First-principles data

[r²SCAN] LiMnPtSn (F-43m): max. atomic moment = 4.10 μB, J_s = 0.75 T, unsigned degree of spin polarisation at E_F = 19 %, energy of the lowest non-ferromagnetic order relative to the ferromagnetic state = 42 meV per magnetic atom
[r²SCAN] Zr3NbMoMnGe3 (P212121): max. atomic moment = 3.45 μB, J_s = 0.00 T, unsigned degree of spin polarisation at E_F = 0.00 %, energy of the lowest non-ferromagnetic order relative to the ferromagnetic state = -24 meV per magnetic atom
[r2SCAN+rVV10] Mn2Th (P6/mmm): max. atomic moment = 3.88 μB, J_s = 1.28 T, unsigned degree of spin polarisation at E_F = 15 %, energy of the lowest non-ferromagnetic order relative to the ferromagnetic state = 6 meV per magnetic atom
[r²SCAN] B2Fe2Ga (Pmmn): max. atomic moment = 1.92 μB, J_s = 0.86 T, unsigned degree of spin polarisation at E_F = 40 %, energy of the lowest non-ferromagnetic order relative to the ferromagnetic state = 13 meV per magnetic atom
[HSE06+D3] MnSb2Sn (I-42d): max. atomic moment = 4.40 μB, J_s = 0.00 T, energy of the lowest non-ferromagnetic order relative to the ferromagnetic state = -44 meV per magnetic atom
[HSE] MgMnO3 (R3c): max. atomic moment = 2.60 μB, J_s = 0.75 T, energy of the lowest non-ferromagnetic order relative to the ferromagnetic state = 4 meV per magnetic atom; vs measured: MgMnO3 (R-3): ordered moment = 2.527 μB (for Mn, 3 K, powder neutron diffraction)
[r²SCAN] Si3Ti2Zr3 (Fmm2): max. atomic moment = 0.68 μB, J_s = 0.22 T, unsigned degree of spin polarisation at E_F = 44 %, energy of the lowest non-ferromagnetic order relative to the ferromagnetic state = 6 meV per magnetic atom
[r²SCAN] Ba7Fe16N32NaSr16 (Pm): max. atomic moment = 1.75 μB, J_s = 0.00 T, unsigned degree of spin polarisation at E_F = 5 %, energy of the lowest non-ferromagnetic order relative to the ferromagnetic state = -321 meV per magnetic atom